With r²SCAN, we obtain for rock-salt YS (space group Fm-3m, cubic) (remark: without LO-TO splitting) a highest-frequency Γ mode without LO–TO splitting of 291 cm-1.

With PBEsol, we obtain for cubic NaPF6 (space group Fm-3m, cubic) (+1.5% biaxial strain parallel to (001)) (remark: without LO-TO splitting) a highest-frequency Γ mode without LO–TO splitting of 811 cm-1.

With PBEsol, we obtain for trigonal BaGaSnH (space group P3m1, trigonal) (remark: without LO-TO splitting) a highest-frequency Γ mode without LO–TO splitting of 1173 cm-1.

With PBEsol, we obtain for tetragonal TiNbC2 (space group P4/mmm, tetragonal) (remark: without LO-TO splitting) a highest-frequency Γ mode without LO–TO splitting of 622 cm-1.

Calculations on scheelite ZrGeO4 with PBEsol (remark: without LO-TO splitting) yield a highest-frequency Γ mode without LO–TO splitting of 764 cm-1. When it is measured, the highest zone-centre phonon is 802 cm⁻¹ (powder, Raman spectroscopy).

Calculations on hcp Cd (space group P6_3/mmc, hexagonal) with PBEsol (remark: without LO-TO splitting) yield a highest-frequency Γ mode without LO–TO splitting of 93 cm-1.

Calculations on tetragonal ZrNbCN (space group I4_1md, tetragonal) with r²SCAN (remark: without LO-TO splitting) yield a highest-frequency Γ mode without LO–TO splitting of 628 cm-1.

Calculations on delafossite CuInO2 (space group R-3m, rhombohedral) (at 6 GPa) with PBEsol (remark: without LO-TO splitting) yield a highest-frequency Γ mode without LO–TO splitting of 691 cm-1. Measurements on CuInO2 (3-layer polytype, R-3m) at ambient pressure find a highest zone-centre phonon of 678 cm⁻¹ (powder, Raman).

Calculations on rhombohedral Nb2Mo3 (space group R-3m, rhombohedral) with PBEsol (remark: without LO-TO splitting) yield a highest-frequency Γ mode without LO–TO splitting of 248 cm-1.

Calculations on cubic TaC (+0.8% biaxial strain parallel to (001)) with LDA (remark: without LO-TO splitting) yield a highest-frequency Γ mode without LO–TO splitting of 582 cm-1.

With SevenNet-0 (machine-learned potential), we obtain for tetragonal ScYN2 (space group P4/nmm, tetragonal) (remark: without LO-TO splitting) a highest-frequency Γ mode without LO–TO splitting of 602 cm-1.

Calculations on CsHgBr3 (space group Pm-3m) with PBEsol (remark: without LO-TO splitting) yield a highest-frequency Γ mode without LO–TO splitting of 150 cm-1.